Simulation summary

rhombohedral PbSiSb₂ (space group R3m) / PET-OMAD-S (machine-learned potential) / heat of formation 0.34 eV atom⁻¹
tetragonal GeIn₂S₂Te₂ (space group I-4m2) / r2SCAN / atomic volume 26.6 A^3/atom
hexagonal CdTe, Cmc2₁ starting structure / r2SCAN / atomic volume 35.3 A^3/atom [expt.: CdTe (F-43m): volume 34.01 Å³/atom (diffraction)]
wurtzite CdSe (space group P63mc) / PBEsol / elastic stiffness constant C33 82.18 GPa / elastic stiffness constant C44 12.70 GPa / Poisson's ratio (Voigt–Reuss–Hill average) 0.370 / polycrystalline longitudinal sound velocity 3.574 km/s / speed of sound (shear waves, polycrystal) 1.623 km/s / Debye temperature derived from elastic moduli 178.8 K [expt.: C33 81.7 GPa, C44 13.2 GPa, Poisson's ratio 0.37, longitudinal speed of sound 3.86 km/s (single crystal, 300 K, piezoelectrically active mode), transverse speed of sound 1.54 km/s (single crystal, 300 K, piezoelectrically active shear mode), Debye temperature 181 K]
hexagonal NbMo₃N₄ (space group P-6m2), +2% equibiaxial strain in (10-10) / PBEsol / atomic volume 10.3 A^3/atom
tetragonal BaMn₂As₂ (space group I4/mmm), P = 20 GPa / TPSS / density of states N(E) averaged over approximately EF ± 0.2 eV 0.641 states/eV per atom / spin polarization near EF -6.61 % / max. atomic spin moment ms 1.803 Bohr magnetons [expt.: BaMn2As2 (tetragonal ThCr2Si2-type, I4/mmm) at ambient pressure: ordered moment 3.88 μB (for Mn, 10 K, neutron powder diffraction)]
tetragonal ordered Hf₀.₆Zr₀.₄O₂ (space group I4/mmm) / r2SCAN / calculated band-gap energy 3.98 eV
Sr2ScTaO6 (space group P4/mmm) / PBE / hole effective mass mh* harmonically averaged over directions 1.475 mₑ
GaAlAsSb (space group R3m) / revTPSS (remark: doubtful: it includes the strain energy of another functional's geometry) / heat of formation -0.20 eV atom⁻¹
rhombohedral ordered Cs₀.₅K₀.₅Cl (space group R-3m) / PBEsol / atomic volume 35.5 A^3/atom
BaPd2As2 (space group C2/m) / LDA / heat of formation -0.82 eV atom⁻¹
cubic ordered CdSe₀.₇₅S₀.₂₅ (space group Pm-3m), +2% equibiaxial strain in (001) / PBEsol (remark: doubtful) / density of states N(E) averaged over approximately EF ± 0.2 eV 0.155 states/eV per atom
rhombohedral double perovskite Ba₂BiSbO₆ / PBEsol (remark: without LO-TO splitting) / highest phonon wavenumber at q = 0 (without LO–TO splitting) 656 cm-1
TiVSi2 (space group Pmm2) / MACE-MPA-0 (machine-learned potential) / GH 56.70 GPa / E_Hill 151.4 GPa / Poisson's ratio (Voigt–Reuss–Hill average) 0.335 / polycrystalline longitudinal sound velocity 6.971 km/s / speed of sound (shear waves, polycrystal) 3.472 km/s / Debye temperature derived from elastic moduli 485.0 K
Fe2OSe (space group Cmmm) / PET-OMat-S (machine-learned potential) / atomic volume 15.8 A^3/atom
rhombohedral Pb₃HgMgTe₅ (space group R3m) / TPSS / atomic volume 32.0 A^3/atom